Computed values

DFT (r2SCAN) predicts that MnTi3N4 in R-3m has a mean atomic volume of 10 A^3/atom.
r²SCAN+rVV10 predicts that BiVI5Br in P1 has a mean atomic volume of 38 A^3/atom.
DFT (r2SCAN) gives HgReF<sub>6</sub> in R-3 a mass density of 7.02 g/cm^3, an energy relative to competing phases of 47 meV/atom and a cohesive energy of the solid of 3.71 eV per atom.
r²SCAN+rVV10 predicts that Li<sub>2</sub>CrTcO<sub>4</sub> in Cm has a magnetization M of 0.1 Bohr magnetons per atom.
r²SCAN+U gives LaNiO3 in Pnma a mass density of 7.16 g/cm^3, an energy relative to competing phases of -41 meV/atom and a DOS at the Fermi level of 0.13 per eV per atom. In experiments on LaNiO3 (perovskite, R-3c), the density is 7.212 g/cm³ (from unit-cell volume).
r²SCAN+rVV10 predicts that Ag6Ge in P63/m has a mean atomic volume of 17 A^3/atom.
DFT (r2SCAN) gives TaRhSn in F-43m a mass density of 11.47 g/cm^3, an energy relative to competing phases of -112 meV/atom and a cohesive energy of the solid of 6.08 eV per atom.
DFT (r2SCAN) gives spinel zinc aluminum selenide a K<sub>0</sub> of 76 GPa. Experiment gives ZnAl2Se4 (defect chalcopyrite, I-4) a bulk modulus of 43.7 GPa (second-order Birch-Murnaghan fit, high-pressure X-ray diffraction).
DFT (r2SCAN) gives CaReB<sub>4</sub> in Cmmm a mass density of 7.23 g/cm^3, a cohesive energy of the solid of 6.17 eV per atom and a DOS at the Fermi level of 0.12 per eV per atom.
hybrid DFT (HSE06) predicts that AgAlCl4 in P-42c has a formation energy per atom of -1.4 eV per atom.
DD-r²SCANH with spin-orbit coupling gives Li<sub>5</sub>CuTe<sub>3</sub> in P3m1 a DD-r2SCANH minimum direct gap minus fundamental gap of 0.26 eV.
DFT (r2SCAN) predicts that CrSnOsO<sub>6</sub> in P4<sub>2</sub>nm has a magnetization M of 0.0 Bohr magnetons per atom.
hybrid DFT (HSE06) predicts that Cs2GeBr6 in Fm-3m has a computed E<sub>g</sub> (direct) of 1.80 eV.
DFT (PBE) predicts that MgSn2F6 in C2/c has a magnetization M of 0.0 Bohr magnetons per atom.
DFT (PBE) predicts that potassium nitrate in P3<sub>1</sub> has a magnetization M of 0.0 Bohr magnetons per atom.
r²SCAN+U, with Eu²⁺ and U = 5 eV predicts that Eu2FeH6 in Fm-3m (U: 5, valence: 2) has a r2SCAN+U energy of the highest occupied 4f state of -0.3 eV and a r2SCAN+U energy of the lowest unoccupied 4f state of 10.0 eV.
DFT (r2SCAN) predicts that Li3AlF6 in C2/m has a magnetization M of 0.0 Bohr magnetons per atom.
r²SCAN+rVV10 gives Li<sub>3</sub>AgGe in R-3m a formation energy per atom of -0.3 eV per atom.
DFT (r2SCAN) gives Ta<sub>2</sub>CoC MAX phase (spin-paired calculation) a formation energy per atom of -0.3 eV per atom.
hybrid DFT (HSE06) gives Cs<sub>3</sub>(NO<sub>2</sub>)<sub>2</sub>(N<sub>3</sub>) in Imm2 a mass density of 2.80 g/cm^3.
DFT (PBE) gives indium(I) bromide in Pnma a computed E<sub>g</sub> (direct) of 1.54 eV. Experiment gives InBr (Cmcm) a smallest direct gap of 2.33 eV (2 K, polarised reflection).
DFT (r2SCAN) gives RbCuZrSe<sub>3</sub> in Cmcm a mass density of 5.17 g/cm^3, an energy relative to competing phases of -73 meV/atom and a cohesive energy of the solid of 4.32 eV per atom.
PBEsol, quasi-harmonic to first order predicts that Y<sub>2</sub>Ir<sub>5</sub>B<sub>4</sub> in Fmmm has a direction-averaged linear CTE at room temperature from PBEsol of 6.1 ×10⁻⁶ K⁻¹, a DFT-PBEsol average linear TEC in the range 300–1000 K of 6.9 ×10⁻⁶ K⁻¹, an average Grüneisen parameter at room temperature (PBEsol) of 1.65 and a thermal pressure coefficient αK_T at room temperature (PBEsol) of 4.20 MPa/K.
r²SCAN+rVV10 gives LiEuScTe<sub>3</sub> in Cmcm a mean atomic volume of 28 A^3/atom.
r²SCAN0 gives HgHfF<sub>6</sub> in R-3 a computed E<sub>g</sub> (direct) of 7.68 eV, a mass density of 5.57 g/cm^3 and an energy relative to competing phases of 40 meV/atom.
r²SCAN linear response predicts that Sr3Fe2O5 in Cmmm has a width of the magnon spectrum calculated by linear response of 69 meV, a Weiss temperature from linear-response exchange parameters of -401 K, a linear-response magnon speed of 31.4 km/s and a molecular-field Néel point from a linear-response calculation of 497 K.
DFT (r2SCAN) predicts that Mg2CdWN4 in Pc has a formation energy per atom of -0.8 eV per atom.
r²SCAN+rVV10, for the best-conducting or the mean polarisation gives PtAuAl3 in P3m1 (wavelength: 633, thickness: 10) a ħω_p of the lowest plasmon (most conductive polarisation or polarisation average) of 17.51 eV.
DFT (r2SCAN) gives Ca<sub>2</sub>PF in Pnma a magnetization M of 0.0 Bohr magnetons per atom.
r²SCAN+U gives strontium metaniobate in Amm2 a mean atomic volume of 14 A^3/atom. In experiments on SrNb2O6 (P21/c), the volume is 13.18 Å³/atom (diffraction).
r²SCAN+rVV10 predicts that CsTl<sub>3</sub>(CO<sub>3</sub>)Cl<sub>2</sub> in Pm has a modulus of rigidity of 7 GPa and a Young's modulus (Y) of 19 GPa.
DFT (r2SCAN) predicts that Ca3Pt4Ge4 in I-43m (no spin) has a mass density of 8.60 g/cm^3, a cohesive energy of the solid of 4.88 eV per atom and a DOS at the Fermi level of 0.46 per eV per atom.